DFT results

alpha-tin(II) sulfide (Pnma, No. 62) | DFT-LDA | bulk modulus B 49 GPa [experiment: bulk modulus 38.68 GPa (polycrystal, 97% dense, ultrasonic speeds)]
monoclinic Nb2TaN3 (C2/m, No. 12) | GGA-PBE | shortest N nearest-neighbour distance 2.161 Å | longest N bond length in the first coordination shell 2.290 Å
MnTiO3 (R3c) | GGA-PBEsol | V/N 10 Å³/atom [experiment: MnTiO3 (R-3): volume 10.89 Å³/atom (diffraction)]
trigonal PtCo10Fe3 (P3m1, No. 156), +1% biaxial strain in the (0001) plane | GGA-PBEsol | electronic DOS in a window of about ±0.4 eV centered on the Fermi energy 1.185 states/eV per atom | spin polarization ratio near the Fermi energy -43.43 % | highest spin moment of any atom 2.430 μ_B | E_strain 3.034 meV atom⁻¹ | ⟨σ∥⟩ (tension positive) 4.305 GPa
orthorhombic WTa (Cmmm, No. 65), on the lattice of HfW | PET-OMat-S (machine-learned potential) | GH 54.76 GPa | Young's modulus (Voigt–Reuss–Hill average) 149.6 GPa | Poisson's ratio (Voigt–Reuss–Hill average) 0.366 | longitudinal acoustic velocity (polycrystalline average) 3.964 km/s | transverse sound velocity vt of the polycrystalline aggregate 1.825 km/s | elastic Debye temperature θD 231.8 K
trigonal TiSi2C2Sn (P3m1, No. 156), at 4 GPa | GGA-PBEsol | electronic DOS in a window of about ±0.2 eV centered on the Fermi energy 0.428 states/eV per atom | highest spin moment of any atom 0.184 μ_B
tetragonal Ni12FeMn3 (P4/mmm, No. 123), +1.5% biaxial strain in the (001) plane | GGA-PBEsol | electronic DOS in a window of about ±0.4 eV centered on the Fermi energy 0.945 states/eV per atom | spin polarization ratio near the Fermi energy 4.07 % | highest spin moment of any atom 2.978 μ_B
PdAg2Cu3Sn2 (Pm), -2.4% uniaxial strain along [100], other dimensions held | DFT-LDA (remark: doubtful) | E_strain 5.058 meV atom⁻¹
monoclinic VTaO5 (Pm, No. 6), on the lattice of TaNbO5 | GGA-PBE | average nearest-neighbor distance 1.872 Å | ⟨d⟩ from the V site to its 6 NNs 2.001 Å
breithauptite (nickel antimonide) | GGA-PBEsol | unit-cell parameter a 3.912 Å | lattice constant c 5.077 Å | density 8.906 g/cm³ | average nearest-neighbor distance 2.565 Å [experiment: a = 3.942, c = 5.155 Å (breithauptite, niccolite type, 298 K, X-ray diffraction), density 8.74 g/cm³ (hexagonal, 298 K)]
rhombohedral Ga3Al4As7 (R3m, No. 160), R3m order with 14% unlike pairs | GGA-PBE | unit-cell parameter a 4.059 Å | lattice constant c 69.56 Å | density 4.224 g/cm³ | average nearest-neighbor distance 2.484 Å
Fe2AuGa (P4/mmm), on the lattice of Re2AuGa | vdW-DF-cx | theoretical band gap 0.0 eV